formula  space group  case  method  remark  result  experimental value
C4H10Cl2N6O4Zn  P21/c  at 8 GPa  DFT-HSE06  -  computed smallest direct gap 6.134 eV  -
PbCd₅S₄Se₂  P3m1, no. 156  -  PET-OMat-S (machine-learned potential)  without LO-TO splitting  highest zone-center phonon frequency 267 cm⁻¹  -
NaLi3PtO4  P1  -  r2SCAN+rVV10  -  energy relative to the Cm order with 58% unlike pairs 72.65 meV/atom  -
SrCaPt6Ga4  P6/mmm  -  DFT-PBEsol  -  formation energy -0.87 eV per atom  -
In₅N₃As₂  R3m, no. 160  -  DFT-PBEsol  -  volume 19.9 Å³ per atom  -
C10H6Cl2AgI4N2  P-1  -  vdW-DF2  -  density of states within about 0.4 eV of the Fermi level 0.119 states/eV per atom  -
Y₃CoAg₂  P4/mmm, no. 123  -  DFT-PBEsol  -  bulk modulus 80 GPa  -
SrRuTeO6  P-31m  -  DFT-r2SCAN  -  formation energy -1.58 eV per atom  -
BaLaNiSbO₆  Cm, no. 8  -  GAM  -  largest spin moment on one atom 1.539 μB  -
B2 cobalt monoaluminide  Pm3̄m, no. 221  -  DFT (LDA)  -  volume 10.8 Å³ per atom  -
dichromium carbide (Cr₂C)  Fddd, no. 70  -  MACE-MPA-0 (machine-learned potential)  -  volume 8.6 Å³ per atom  -
iron tetraboride (FeB₄)  Pnnm, no. 58  biaxial ε_∥ = -3%, (001) plane  M11-L  -  computed band gap 0.00 eV  unstrained FeB4 (Pnnm): band gap = 0 eV (a metal, no gap)
thoreaulite (Ta₂SnO₆)  -  uniaxially strained by +1% along [010]  PET-OMAD-S+D3(BJ) (machine-learned potential)  -  energy relative to the unstrained cell 0.575 meV/atom; uniaxial stress, positive in tension 1.450 GPa  -
cubic BaFeO₃  -  uniaxially strained by +1.2% along [111]  optPBE-vdW  -  net magnetic moment 0.70 μB per atom  unstrained BaFeO3 (cubic perovskite, Pm-3m): saturation moment per atom = 0.7 μB (powder, in a saturating field, magnetisation)
Zr₆IrBiSb  P6̄2c, no. 190  -  DFT-r2SCAN  -  density of states within about 0.4 eV of the Fermi level 0.741 states/eV per atom; energy relative to the P-6 order 3.496 meV/atom  -
PdCoO₂ delafossite  -  uniaxially strained by +2% along [0001]  PBEsol+U  -  density of states within about 0.2 eV of the Fermi level 0.139 states/eV per atom; energy relative to the unstrained cell 6.405 meV/atom; uniaxial stress, positive in tension 10.07 GPa  -
InAl₃P₃As  P3m1, no. 156  -  DFT-r2SCAN  -  computed smallest direct gap 2.063 eV  -
Cr2N  I41/amd  -  DFT-HSE06  doubtful: it includes the strain energy of another functional's geometry  energy relative to the P-31m structure 54.77 meV/atom  -
antiperovskite Ca₃SnO  Pm3̄m, no. 221  -  DFT-HSE06  -  computed smallest direct gap 0.450 eV  -
Fe₆C₃N₂  R3̄m, no. 166  -  DFT-r2SCAN  doubtful: a missing or small moment may come from starting with too little spin, or none  bulk modulus 252 GPa  -
Y₄FeNi₃  I4/mmm, no. 139  -  SevenNet-l3i5 (machine-learned potential)  -  lowest optical phonon at the zone centre (negative if imaginary) 33.20 cm⁻¹  -
LaAgSbF  P4/nmm  -  AM05  -  density of states within about 0.2 eV of the Fermi level 0.036 states/eV per atom  -
BiNbO4  Cmc21  -1% uniaxial strain along [100]  DFT-r2SCAN  -  computed smallest direct gap 3.156 eV  unstrained BiNbO4 (P-1): band gap = 3.36 eV (powder, diffuse reflectance)
Mn5Co6Si  Immm  +1.5% biaxial strain in the (001) plane  DFT-PBEsol  doubtful  energy relative to the unstrained cell 6.757 meV/atom  -
MoAl8  I4/mmm  -  DFT-r2SCAN  -  lowest optical phonon at the zone centre (negative if imaginary) 124.2 cm⁻¹  -
B2 zinc monoxide  -  -  DFT-PBEsol  -  density of states within about 0.2 eV of the Fermi level 0.254 states/eV per atom; mean Fermi velocity 1.477 10⁵ m/s  -
Ag₅Cu₃  P2/m, no. 10  biaxial ε_∥ = -0.8%, (001) plane  DFT-HSE06  -  computed band gap 0.00 eV  -
Sn₅C₃Ge₂  P3m1, no. 156  -  DFT-r2SCAN  doubtful  density of states within about 0.2 eV of the Fermi level 0.154 states/eV per atom  -
monoclinic cobalt monogermanide  -  -  DFT-PBEsol  -  volume 12.8 Å³ per atom  -
BaCuSi₂  Cmcm, no. 63  -  PET-OMat-S (machine-learned potential)  -  volume 21.4 Å³ per atom  -
SnGe4S3Te2  I4mm  -  DFT-PBEsol  -  volume 23.6 Å³ per atom  -
ordered MgSe₀.₁₂₅Te₀.₈₇₅  Pmm2, no. 25  -  DFT-PBEsol  -  mean electron effective mass 0.18 electron masses  -